Computed values

[HSE06+D3(BJ)] C2H6S2 (space group P212121, #19), +1.5% shear strain between [100] and [010] (remark: doubtful: the cell isn't fully relaxed): calculated lowest direct bandgap = 5.447 eV, hole effective mass (harmonic mean over directions) = 3.646 m_0, strain energy = 0.082 meV atom⁻¹, shearing stress = 0.049 GPa
[MN12-SX] NiCdF6 (space group R-3): calculated lowest direct bandgap = 4.364 eV
[HSE06@PBE] Cd4SeTeS2 (space group Amm2, #38), +1.6% biaxial strain in the (100) plane, other dimensions held: calculated lowest direct bandgap = 0.928 eV
[HSE06] ordered CdSe0.8Te0.2 (space group R3m, #160), +1% biaxial strain in the (11-20) plane: calculated lowest direct bandgap = 0.790 eV, strain energy = 1.257 meV atom⁻¹, mean in-plane stress σ_∥ (positive = tensile) = 0.785 GPa; vs measured: CdSe0.8Te0.2 (alloy, P63mc): band gap = 1.56 eV (film, optical absorption)
[r2SCANh] LuScTa2O8 (space group P2, #3), -0.75% biaxial strain in the (100) plane: calculated lowest direct bandgap = 5.559 eV
[HSE06] ordered Cs0.5Na0.5Br (space group P4/nmm, #129): calculated lowest direct bandgap = 5.215 eV
[Hartree-Fock] krypton (space group Fm-3m, #225), at 4.5 GPa: calculated lowest direct bandgap = 16.43 eV; vs measured: Kr (solid, Fm-3m) at ambient pressure: band gap = 11.6 eV (single crystal)
[HSE06] LiCdInSe3 (space group Cm, #8), +3% biaxial strain in the (010) plane: calculated lowest direct bandgap = 1.843 eV, hole effective mass (harmonic mean over directions) = 0.470 m_0, strain energy = 9.873 meV atom⁻¹, mean in-plane stress σ_∥ (positive = tensile) = 1.889 GPa